{"formula": "ordered NiSe0.5S0.5", "sg": "P-6m2, no. 187", "case": "+2% axial strain in the [1-100] direction", "xc": "vdW-DF-cx", "density of states within about 0.2 eV of the Fermi level [states/eV per atom]": 0.653, "mean Fermi velocity [10⁵ m/s]": 3.592}
{"formula": "BaPd2Sb2", "sg": "P4/mmm, no. 123", "case": "(001) plane strained biaxially by +2%", "xc": "GGA-PBEsol", "lowest optical phonon at the zone centre (negative if imaginary) [cm⁻¹]": 45.03}
{"formula": "WMo3N4", "sg": "P63mc", "case": "at 5 GPa", "xc": "r²SCAN", "volume [Å³ per atom]": 10}
{"formula": "Cr5Te8", "sg": "P-3m1, no. 164", "observed": "CrTe1.6 (alloy, C2/m): saturation moment per atom 0.9231 μB (saturation magnetization)", "xc": "GGA-PBE", "magnetic moment [μB per atom]": 1.1}
{"formula": "O4TaTi", "sg": "P-4m2, no. 115", "xc": "rSCAN", "remark": "doubtful: it includes the strain energy of another functional's geometry", "formation energy [eV per atom]": -3.0}
{"formula": "ZrNbN2", "sg": "P-3m1", "xc": "LAK", "density of states within about 0.4 eV of the Fermi level [states/eV per atom]": 0.404}
{"formula": "OZn", "sg": "P4/mmm, no. 123", "case": "(001) plane strained biaxially by +2.4%", "observed": "unstrained OZn (P63mc): volume 11.90 Å³/atom (293 K, diffraction)", "xc": "rVV10", "volume [Å³ per atom]": 15}
{"formula": "ordered W0.75Mo0.25O2", "sg": "P-6m2, no. 187", "xc": "rVV10", "shear modulus (Hill average) [GPa]": 59.36, "Young's modulus (Hill average) [GPa]": 150.9, "elastic constant C11 [GPa]": 490.8, "elastic constant C12 [GPa]": 167.5, "elastic constant C13 [GPa]": 14.46}